First-principles data

DFT (PBE) predicts that CoSb3 skutterudite (uniaxial strain ∥ [111]: +1.5%, transverse dimensions constant) (remark: doubtful: the gap is so narrow that the bands may be crossed or inverted) has a computed band gap of 0.1 eV. When unstrained CoSb3 (skutterudite, Im-3) is measured, the band gap is 0.23 eV.
DFT-LDA predicts that 1T-HfSe2 (P-3m1, trigonal) (+3% equibiaxial strain in (0001)) has a computed band gap of 0.2 eV. When unstrained HfSe2 (P-3m1) is measured, the band gap is 1.1 eV.
TPSS gives PHF2 (P212121, orthorhombic) a computed band gap of 3.4 eV.
DFT-LDA gives demicheleite-(Cl) (BiSCl) (Pnma) (-3% uniaxial strain along [010]) a computed band gap of 1.7 eV. In experiments on unstrained BiSCl (Pnma), the band gap is 1.89 eV (experimental value quoted from Springer Materials).
r2SCAN meta-GGA gives Sr2RuNbO6 (I4/m) (-1.6% biaxial strain in the (001) plane) a computed band gap of 0.0 eV.
HSE06@PBE predicts that BeZnO2 (P3m1) has a computed band gap of 4.0 eV.
HSE06@PBE gives ZnSn5O6 (P4mm, tetragonal) a computed band gap of 1.2 eV.
DFT (PBE) gives Co2NiIn (I4/mmm, tetragonal) (+1.2% equibiaxial strain in (001)) a computed band gap of 0.0 eV.
DFT (PBEsol) predicts that ordered ZnSe0.5Te0.5 (P-4m2, tetragonal) (+1% equibiaxial strain in (100)) has a computed band gap of 0.8 eV. In the lab, unstrained ZnSe0.5Te0.5 (alloy, F-43m) shows a band gap of 2.3 eV.
r2SCAN meta-GGA gives quaternary Heusler MnCoNiSn a computed band gap of 0.0 eV.
DFT-LDA predicts that tetragonal BaTiO3 (P4mm, tetragonal) (-0.8% equibiaxial strain in (110)) has a computed band gap of 1.8 eV. In the lab, unstrained BaTiO3 (tetragonal, P4mm) shows a band gap of 3.3 eV.
r2SCAN meta-GGA gives La2ScAlO6 (C2/m, monoclinic) (+3% equibiaxial strain in (100)) a computed band gap of 4.2 eV.
DFT-LDA gives ordered Mo0.5W0.5S2 (P-6m2, hexagonal) a computed band gap of 0.8 eV. When Mo0.5W0.5S2 (alloy, P63/mmc) is measured, the band gap is 1.4 eV (photoluminescence at ambient conditions).
DFT (PBE) gives Cu3Pd5 (I4/mmm, tetragonal) a computed band gap of 0.0 eV.
DFT (PBEsol) gives MnRu6Al (P4/mmm, tetragonal) a computed band gap of 0.0 eV.
GW (G0W0 from PBE) gives ordered MoS1.75Se0.25 (Pm, monoclinic) (-4.5% equibiaxial strain in (001)) a computed band gap of 1.2 eV.
HSEsol predicts that a 2D sheet of ZrSSe has a computed band gap of 1.3 eV.
DFT-LDA gives corundum-type Ti2O3 a computed band gap of 0.0 eV. When it is measured, the band gap is 0.2 eV (corundum, optical conductivity).
PW91 predicts that InTl3C3 (P-6m2, hexagonal) has a computed band gap of 0.0 eV.
HSE06@PBE predicts that Zr3N4 (Fd-3m, cubic) has a computed band gap of 1.8 eV. Experiment gives Zr3N4 (cubic (c-Zr3N4), I-43d) a band gap of 1.6 eV.
DFT-LDA predicts that D022 VPd3 (I4/mmm, tetragonal) (remark: not the ground state) has a computed band gap of 0.0 eV.
HSE06 hybrid DFT gives ordered Hf0.5Ti0.5Cl4 (P2, monoclinic) a computed band gap of 3.6 eV.
optB88-vdW predicts that ordered Sn0.3Ge0.7 (Cm, monoclinic) has a computed band gap of 0.0 eV.
DFT-LDA predicts that ordered Sn0.5Ge0.5S (Pmn21, orthorhombic) ([001], [100] shear strain component = +5.4%) (remark: doubtful: the k-points may have missed a band edge, or a crossing of bands) has a computed band gap of 0.7 eV.
DFT (PBEsol) gives AlSbP2Br2 (P2/m, monoclinic) (2 GPa) a computed band gap of 0.0 eV.
TPSS predicts that Zr2Al3C4 (P63/mmc) has a computed band gap of 0.0 eV.
DFT (PBE) predicts that RbAgO (I4/mmm) (started as I-4m2) has a computed band gap of 1.4 eV.
HSE06@PBE gives ordered Sn0.5Si0.5O2 (P2, monoclinic) (+1.2% equibiaxial strain in (100)) a computed band gap of 4.0 eV.
PBE+D3(BJ) gives In4TeSeS2 (P3m1) (+1% biaxial strain in the (0001) plane) a computed band gap of 0.2 eV.
HSEsol gives Ge2Sb2Te5 (Cm, monoclinic) (+2.4% uniaxial deformation along [010]) a computed band gap of 0.0 eV. Experimentally, Ge2Sb2Te5 (hexagonal) has an optical gap of 0.5 eV (degenerate p-type, Burstein-Moss shifted).
HSE06@PBE gives K2BaMgP2O8 (P-3m1, trigonal) a computed band gap of 7.3 eV.
WC gives 4H-SiC a computed band gap of 2.1 eV. In experiments on it, the band gap is 3.26 eV (4H, indirect).